Compound; Space group; Case; measured; Functional; Remark; Result
LiScBr₄; P2/c, monoclinic; -; -; HSE06; -; calculated band gap 4.23 eV
Hf₂Ti₃Ga₄; P2₁/c, monoclinic; -; -; r²SCAN; -; volume 17.3 Å³/atom
quadruple perovskite LaMn₃Cr₄O₁₂; -; -; -; r2SCAN+U, at 300 K with vibrations; -; volume at 300 K with vibrations by r2SCAN+U 10.26 Å³ per atom
HfCu; Cmcm; (010) surface; -; RPBE; on (010), next to Hf; energy of O2's fragments side by side in RPBE -10.04 eV
CuCdAlTe₃; I4̄2d, tetragonal; -; -; r2SCAN+rVV10; -; "density 5.52 g/cm³; energy above competing phases 13 meV/atom; cohesive energy 3.21 eV/atom"
CdBe₄Te₅; I4̄m2, tetragonal; -; -; r²SCAN; -; formation energy -0.45 eV/atom
YMnW₂O₈; P2, monoclinic; -; -; r2SCAN+U; the magnetic order is undecided; magnetic moment 0.33 μB/atom
Lu₂Mo₃O₁₂(021) surface; C2/c, monoclinic; -; -; r²SCAN; perhaps lowered by a distortion; surface energy 0.56 J/m2
ScGe₂(151) surface; Cmcm, orthorhombic; -; -; GGA-PBEsol; -; surface energy 1.26 J/m2
Fe4Rh3; C2/m; -; -; r²SCAN; -; "largest atomic moment 3.18 μB; magnetisation 1.93 T; size of the spin polarisation at Fermi level 54 %; lead of parallel spins over the best other order 97 meV per magnetic atom"
TmVO₃; Pnma, orthorhombic; -; -; r²SCAN; -; "shear modulus 96 GPa; Young's modulus 249 GPa"
Hf₅Al₂C₃; R3̄m, rhombohedral; interstitial sulfur; -; r²SCAN; -; "volume that one added S atom takes up 2.3 Å³; change of the cell's net moment with one S atom added 0.00 μB"
Y₁₆CuW₇O₄₈; P1, triclinic; -; -; r²SCAN; -; volume 12.9 Å³/atom
La₄Ti₃O₁₂; R3̄, rhombohedral; -; band gap 3.9 eV (powder, diffuse reflectance), band gap 3.95 eV (powder, diffuse reflectance onset); HSE06; -; "calculated least direct gap 4.58 eV; calculated band gap with spin-orbit coupling 4.56 eV"
Na₅Y₄Si₄O₁₆F; I4̄, tetragonal; -; -; PBEsol, at the ground state's structure; -; estimated depth of Ce³⁺'s 5d level below the conduction band 0.13 eV
Ac₂PtTe; P6₃/mmc, hexagonal; -; -; HSE06; -; calculated band gap 0.00 eV
Sc₃Ag₄Al₄(101) surface; Immm, orthorhombic; -; -; r²SCAN; -; surface energy 1.33 J/m2
Sr₁₂FeW₈O₃₆; P1̄, triclinic; NSP calculation; -; r²SCAN; -; formation energy -2.80 eV/atom
RbK₂ScV₂O₈(0001) surface; P3̄m1, trigonal; -; -; r²SCAN; -; ionization potential 6.05 eV
Sr3Ga2O6; P21/c; -; -; HSE06; -; calculated band gap 4.40 eV
Al₃BC₃; P6₃/mmc, hexagonal; -; -; r²SCAN; -; formation energy -0.22 eV/atom
CsDyZnTe₃; Cmcm, orthorhombic; -; -; the study of doping limits (r2SCAN+rVV10, against HSE06's band edges); -; "n-type doping limit below the conduction-band bottom 0.33 eV; p-type doping limit above the valence-band top -0.43 eV; higher doping limit 0.33 eV"
Ca2Ni3Si5; Ibam; (321) surface, no spin; -; r²SCAN; -; surface energy 1.34 J/m2
Cr₂C; Pnnm, orthorhombic; -; -; GGA-PBEsol; -; magnetic moment 0.00 μB/atom
Pd₅HgSb(111) surface; P4/mmm, tetragonal; -; -; r²SCAN; -; surface energy 1.28 J/m2
InAsO₃; R3̄, rhombohedral; -; -; HSE06+D3; -; formation energy -1.38 eV/atom
Sb₂Se₂S; Pnma, orthorhombic; -; Sb2Se2S (alloy, Pnma): band gap 1.25 eV (nanostructure, optical absorption); HSE06; -; calculated least direct gap 1.71 eV
Sc₁₆IrC₈; P3̄m1, trigonal; -; -; r²SCAN; -; "largest atomic moment 0.11 μB; magnetisation 0.00 T; size of the spin polarisation at Fermi level 0.00 %"
V2Te2O9; Fdd2; -; -; r²SCAN; -; electronic permittivity by r2SCAN 4.98
Ag2InBSe4; I-4; -; -; HSE06 with spin-orbit coupling; -; "excess of the least direct gap over the band gap by HSE06 with spin-orbit coupling 0.05 eV; narrowing of HSE06's band gap by spin-orbit coupling 0.01 eV"
Rh₂Ga; Pnma, orthorhombic; -; -; r²SCAN; -; energy of the cheapest swap of two unlike atoms 1.41 eV
Sr7CuZr8(BO3)16; P1; -; -; GGA-PBEsol; -; bulk modulus 97 GPa